[PBEsol] half-Heusler HfPtGe, +1.6% uniaxial strain along [001]: bulk modulus B0 = 161 GPa
[PET-OMAD-S (machine-learned potential)] antiperovskite Lu3InN (Pm-3m): bulk modulus B0 = 97 GPa
[PBEsol] RbYS2 (R-3m): bulk modulus B0 = 46 GPa
[PET-OMAD-S (machine-learned potential)] Y2MgB6 (R-3m): bulk modulus B0 = 150 GPa
[PBEsol] RbO2 (I4/mmm): bulk modulus B0 = 26 GPa
[EAM (force field)] Ti3Mo3Al2 (R32): bulk modulus B0 = 145 GPa
[PBEsol] MoWSi4 (Cmmm): bulk modulus B0 = 226 GPa
[PBEsol] ordered In0.5Sc0.5N (P3m1): bulk modulus B0 = 140 GPa
[PBEsol] Zn3STe2 (I-4m2): bulk modulus B0 = 58 GPa
[PBEsol] Ti2RuCu (P4/mmm): bulk modulus B0 = 183 GPa
[PBEsol] Ti3Ru2Os (P-3m1): bulk modulus B0 = 246 GPa
[PET-MAD-S 1.6 (machine-learned potential)] TiNbC (P3m1) (remark: doubtful: the cell is unstable against strain in DFT): bulk modulus B0 = 166 GPa
[PET-OMAD-S (machine-learned potential)] SnZrSe4 (I-4): bulk modulus B0 = 11 GPa
[PBEsol] wurtzite ZnO: bulk modulus B0 = 147 GPa [observed: bulk modulus = 142.56 GPa (wurtzite, single crystal, 298 K, adiabatic, Hill average, ultrasonic pulse)]
[PBEsol] Al2BP3 (P3m1): bulk modulus B0 = 98 GPa
[PBEsol] AlB2-type VB2 (P6/mmm): bulk modulus B0 = 300 GPa [observed: bulk modulus = 262 GPa (high-pressure X-ray diffraction)]